Simulation summary

formula & symmetry & theory & remark & result & experimental value \\
\hline
Hf2TaRu & P4/mmm & GGA-PBEsol & - & elastic constant C13 130.0 GPa; elastic constant C33 236.3 GPa; elastic constant C44 91.04 GPa; Poisson's ratio (Hill average) 0.303; longitudinal speed of sound in a polycrystal 4.372 km/s; transverse speed of sound in a polycrystal 2.326 km/s & - \\
AlV₂ & I4/mmm & HSEsol & - & elastic constant C13 105.8 GPa; elastic constant C33 263.4 GPa; elastic constant C44 131.2 GPa; Poisson's ratio (Hill average) 0.239; longitudinal speed of sound in a polycrystal 7.817 km/s; transverse speed of sound in a polycrystal 4.577 km/s & - \\
hcp nickel & - & GGA-PBEsol & - & elastic constant C13 143.5 GPa; elastic constant C33 391.1 GPa; elastic constant C44 65.07 GPa; largest spin moment on one atom 0.599 μB; Poisson's ratio (Hill average) 0.327; longitudinal speed of sound in a polycrystal 6.067 km/s & Ni (Fm-3m): ordered moment 0.6 μB (for Ni, reduced to saturation at 0 K), longitudinal speed of sound 5608 m/s (293 K, unmagnetised, soft); Ni (phase not stated): Poisson's ratio 0.31 (polycrystal, 298 K, wrought, value given for metal and its alloys) \\
In2GaAl2N5 & I-4m2 & r²SCAN & - & elastic constant C13 143.2 GPa; elastic constant C33 243.8 GPa; elastic constant C44 115.9 GPa; Poisson's ratio (Hill average) 0.288; Vickers hardness (empirical estimate) 13.17 GPa; longitudinal speed of sound in a polycrystal 7.225 km/s & - \\
SrZrTeO6 & P312 & GGA-PBEsol & - & elastic constant C13 51.47 GPa; elastic constant C33 91.24 GPa; elastic constant C44 37.97 GPa; median energy of the optical transitions 8.609 eV; Poisson's ratio (Hill average) 0.302; longitudinal speed of sound in a polycrystal 5.431 km/s & - \\
Pt₉Fe₂Mn & P4/mmm & GGA-PBEsol & not the ground state & elastic constant C13 203.4 GPa; elastic constant C33 351.1 GPa; elastic constant C44 123.1 GPa; largest spin moment on one atom 3.785 μB; Poisson's ratio (Hill average) 0.326; longitudinal speed of sound in a polycrystal 4.584 km/s & - \\
PbGeTeO₆ & P6̄c2 & r²SCAN & - & elastic constant C13 61.57 GPa; elastic constant C33 133.8 GPa; elastic constant C44 33.37 GPa; Poisson's ratio (Hill average) 0.318; longitudinal speed of sound in a polycrystal 5.164 km/s; transverse speed of sound in a polycrystal 2.668 km/s & - \\
CaCoAgSi2 & I-4m2 & HSE & - & elastic constant C13 58.97 GPa; elastic constant C33 159.6 GPa; elastic constant C44 54.27 GPa; largest spin moment on one atom 1.986 μB; Poisson's ratio (Hill average) 0.243; longitudinal speed of sound in a polycrystal 5.586 km/s & - \\
Cu₃CoSc₄ & P4/mmm & r²SCAN & - & elastic constant C13 68.94 GPa; elastic constant C33 149.4 GPa; elastic constant C44 50.22 GPa; orbital moment of the most magnetic element 0.033 μB; Poisson's ratio (Hill average) 0.287; longitudinal speed of sound in a polycrystal 5.465 km/s & - \\
GaCaAsO & P6₃mc & GGA-PBEsol & - & elastic constant C13 35.12 GPa; elastic constant C33 95.57 GPa; elastic constant C44 30.73 GPa; Poisson's ratio (Hill average) 0.264; longitudinal speed of sound in a polycrystal 5.128 km/s; transverse speed of sound in a polycrystal 2.904 km/s & - \\
AlGeTaO6 & P42nm & r²SCAN & - & elastic constant C13 159.4 GPa; elastic constant C33 533.2 GPa; elastic constant C44 144.3 GPa; Poisson's ratio (Hill average) 0.261; longitudinal speed of sound in a polycrystal 7.892 km/s; transverse speed of sound in a polycrystal 4.491 km/s & - \\
CoNi12Li3 & P4/mmm & GGA-PBEsol & - & elastic constant C13 139.0 GPa; elastic constant C33 214.1 GPa; elastic constant C44 118.1 GPa; largest spin moment on one atom 1.725 μB; Poisson's ratio (Hill average) 0.297; longitudinal speed of sound in a polycrystal 5.880 km/s & - \\
ZrSr₂O₂Te₂ & I4/mmm & GGA-PBEsol & - & elastic constant C13 20.70 GPa; elastic constant C33 62.82 GPa; elastic constant C44 30.42 GPa; median energy of the optical transitions 3.798 eV; Poisson's ratio (Hill average) 0.208; longitudinal speed of sound in a polycrystal 4.462 km/s & - \\
HfPd2In & P4/mmm & r²SCAN & - & elastic constant C13 98.76 GPa; elastic constant C33 161.9 GPa; elastic constant C44 31.83 GPa; Poisson's ratio (Hill average) 0.365; longitudinal speed of sound in a polycrystal 3.914 km/s; transverse speed of sound in a polycrystal 1.804 km/s & - \\
ZnBe₃S₂Te₂ & P3m1 & GGA-PBEsol & - & elastic constant C13 33.24 GPa; elastic constant C33 160.1 GPa; elastic constant C44 32.64 GPa; Poisson's ratio (Hill average) 0.258; longitudinal speed of sound in a polycrystal 5.227 km/s; transverse speed of sound in a polycrystal 2.984 km/s & - \\
AgNa2Cl3 & P-3m1 & DFT-LDA & - & elastic constant C13 34.22 GPa; elastic constant C33 50.54 GPa; elastic constant C44 21.57 GPa; Poisson's ratio (Hill average) 0.334; longitudinal speed of sound in a polycrystal 4.143 km/s; transverse speed of sound in a polycrystal 2.069 km/s & - \\
PdScNS & P4/mmm & GGA-PBEsol & - & elastic constant C13 68.08 GPa; elastic constant C33 258.2 GPa; elastic constant C44 24.49 GPa; Poisson's ratio (Hill average) 0.334 & - \\
W2Co3Cu & R-3m & HSE12 & - & elastic constant C13 146.5 GPa; elastic constant C33 399.0 GPa; elastic constant C44 56.50 GPa; largest spin moment on one atom 2.245 μB; Poisson's ratio (Hill average) 0.340; longitudinal speed of sound in a polycrystal 5.138 km/s & - \\
SnMg₂S₄ & I4̄2m & GGA-PBEsol & - & elastic constant C13 26.45 GPa; elastic constant C33 36.84 GPa; elastic constant C44 21.69 GPa; Poisson's ratio (Hill average) 0.313; longitudinal speed of sound in a polycrystal 3.934 km/s; transverse speed of sound in a polycrystal 2.053 km/s & - \\
Mn₃MoHf₂ & R3̄m & GGA-PBEsol & - & elastic constant C13 155.1 GPa; elastic constant C33 325.7 GPa; elastic constant C44 59.68 GPa; largest spin moment on one atom 1.075 μB; Poisson's ratio (Hill average) 0.344; longitudinal speed of sound in a polycrystal 4.992 km/s & - \\
GaCd₂LiS₄ & I4̄ & GGA-PBEsol & - & elastic constant C13 44.08 GPa; elastic constant C33 68.18 GPa; elastic constant C44 26.48 GPa; Poisson's ratio (Hill average) 0.333; longitudinal speed of sound in a polycrystal 4.438 km/s; transverse speed of sound in a polycrystal 2.219 km/s & - \\
PtCo₆Ir & P6̄m2 & DFT-LDA & - & elastic constant C13 157.2 GPa; elastic constant C33 484.7 GPa; elastic constant C44 119.2 GPa; largest spin moment on one atom 1.489 μB; magnetocrystalline anisotropy (positive for an easy axis) 0.139 meV/atom; magnetocrystalline anisotropy per volume (positive for an easy axis) 2.008 MJ/m³ & - \\
InCu₂Ca & R3̄m & r²SCAN & - & elastic constant C13 18.24 GPa; elastic constant C33 55.82 GPa; elastic constant C44 16.98 GPa; Poisson's ratio (Hill average) 0.279; longitudinal speed of sound in a polycrystal 3.972 km/s; transverse speed of sound in a polycrystal 2.201 km/s & - \\
Na₅HCl₄ & I4/mmm & GGA-PBEsol & - & elastic constant C13 11.01 GPa; elastic constant C33 52.44 GPa; elastic constant C44 12.51 GPa; Poisson's ratio (Hill average) 0.245; longitudinal speed of sound in a polycrystal 4.724 km/s; transverse speed of sound in a polycrystal 2.747 km/s & - \\
Al₄In₂YTb & P4/mmm & GGA-PBEsol & - & elastic constant C13 36.69 GPa; elastic constant C33 141.4 GPa; elastic constant C44 59.05 GPa; largest spin moment on one atom 5.905 μB; Poisson's ratio (Hill average) 0.196; longitudinal speed of sound in a polycrystal 4.989 km/s & - \\
CdNa₄As₂ & R3̄m & r²SCAN & - & elastic constant C13 9.40 GPa; elastic constant C33 59.63 GPa; elastic constant C44 6.13 GPa; Poisson's ratio (Hill average) 0.281; longitudinal speed of sound in a polycrystal 3.612 km/s; transverse speed of sound in a polycrystal 1.995 km/s & - \\
VIr3 & I4/mmm & GGA-PBEsol & - & elastic constant C13 232.8 GPa; elastic constant C33 586.2 GPa; elastic constant C44 263.3 GPa; Poisson's ratio (Hill average) 0.247; longitudinal speed of sound in a polycrystal 5.775 km/s; transverse speed of sound in a polycrystal 3.349 km/s & - \\
Ni₆TiGe₆ & P6/mmm & GGA-PBEsol & - & elastic constant C13 114.1 GPa; elastic constant C33 373.1 GPa; elastic constant C44 75.20 GPa; largest spin moment on one atom 0.362 μB; Poisson's ratio (Hill average) 0.304; longitudinal speed of sound in a polycrystal 5.737 km/s & - \\
CoMo₇ & R3̄m & GGA-PBEsol & not the ground state & elastic constant C13 184.6 GPa; elastic constant C33 426.9 GPa; elastic constant C44 93.83 GPa; largest spin moment on one atom 1.426 μB; Poisson's ratio (Hill average) 0.331; longitudinal speed of sound in a polycrystal 6.262 km/s & - \\
Ga₂CuPS₂ & I4̄m2 & GGA-PBEsol & - & elastic constant C13 67.92 GPa; elastic constant C33 120.9 GPa; elastic constant C44 53.79 GPa; Poisson's ratio (Hill average) 0.293; longitudinal speed of sound in a polycrystal 5.687 km/s; transverse speed of sound in a polycrystal 3.075 km/s & - \\
AlAsSiS & P3m1 & PBEsol+D3(BJ) & - & elastic constant C13 19.08 GPa; elastic constant C33 40.41 GPa; elastic constant C44 13.38 GPa; median energy of the optical transitions 4.418 eV; Poisson's ratio (Hill average) 0.251 & - \\
ordered In₀.₄Ga₀.₂Al₀.₄As & I4̄m2 & GGA-PBEsol & - & elastic constant C13 49.30 GPa; elastic constant C33 94.05 GPa; elastic constant C44 43.10 GPa; Poisson's ratio (Hill average) 0.277; Vickers hardness (empirical estimate) 5.093 GPa; longitudinal speed of sound in a polycrystal 4.748 km/s & - \\